First-principles data

Fe7Pt3PdNi3 in P4mm / PBEsol+SOC / N(E) within ~0.4 eV of EF: 0.861 states/eV per atom / maximum atom-resolved spin moment: 2.802 Bohr magnetons / largest magnitude of the atomic orbital moment μL: 0.063 Bohr magnetons
Rb2NiH4 in I4/mmm / DFT-PBEsol / formation energy: -0.19 eV per atom
URuAl5 in P4/mmm / DFT-PBEsol (remark: not the ground state; without LO-TO splitting) / highest phonon wavenumber at q = 0 (without LO–TO splitting): 361 cm^-1
Pd4Pt3 in Imm2 / PET-OMat-S (machine-learned potential) / isotropic shear modulus μ (Hill approximation): 41.19 GPa / Young's modulus E in the Hill approximation: 115.5 GPa / ν (Hill average): 0.402 / longitudinal sound velocity vl (polycrystalline): 4.015 km s⁻¹ / aggregate shear-wave velocity VS: 1.625 km s⁻¹ / elastic Debye temperature θD: 220.3 K
WZ InAs / DFT-HSE06 / calculated minimum vertical band gap: 0.470 eV [lab value: InAs (wurtzite, P63mc): band gap = 0.44 eV (nanostructure, 300 K, polarized photocurrent spectroscopy)]
Zr6N in P-31m, under uniaxial strain of -1% in the [11-20] direction / DFT (LDA) / N(E) within ~0.2 eV of EF: 0.958 states/eV per atom
TiIrGe in Pnma / DFT-PBEsol / N(E) within ~0.4 eV of EF: 0.675 states/eV per atom / isotropic shear modulus μ (Hill approximation): 83.37 GPa / Young's modulus E in the Hill approximation: 220.5 GPa / ν (Hill average): 0.323 / longitudinal sound velocity vl (polycrystalline): 5.252 km s⁻¹ / aggregate shear-wave velocity VS: 2.688 km s⁻¹
Li8Hg in I4/mmm / AM05 (remark: without LO-TO splitting) / highest phonon wavenumber at q = 0 (without LO–TO splitting): 359 cm^-1
CaIrGaSn in Cmc2_1 / r2SCAN+SOC / N(E) within ~0.2 eV of EF: 0.442 states/eV per atom
Ge6SSe3Te2 in P3m1 / DFT-r2SCAN / electron effective mass: 0.25 m0
Nb4Ta3Mo2 in P-3m1, pressure: 2 GPa / DFT-r2SCAN / cell volume per atom: 17.2 A^3/atom
CrIrPd6 in P4/mmm / DFT (LDA) / N(E) within ~0.2 eV of EF: 1.428 states/eV per atom / near-EF spin polarization: 20.51 % / maximum atom-resolved spin moment: 2.809 Bohr magnetons
Cr4CP3 in C2, pressure: 8 GPa / PET-MAD-S 1.6 (machine-learned potential) / cell volume per atom: 10.5 A^3/atom
CsCl-type BaS, pressure: 1.5 GPa / GLLB-SC (remark: doubtful) / harmonic mean of the directional hole effective masses: 0.518 m0
MgPb3Se2Te2 in Cmm2 / DFT-HSE06 / absorption edge at α = 10 μm⁻¹: 1.942 eV / optical reflectivity at a wavelength of 589 nm: 45.55 % / refractive index at 589 nm: 5.039 / extinction coefficient k at 589 nm: 0.740 / extinction coefficient k at 193 nm: 1.574
Ag4Al3 in I4mm, biaxially strained by +1.2% in the (001) plane / DFT-r2SCAN / strain along the (001) plane normal: -1.817 %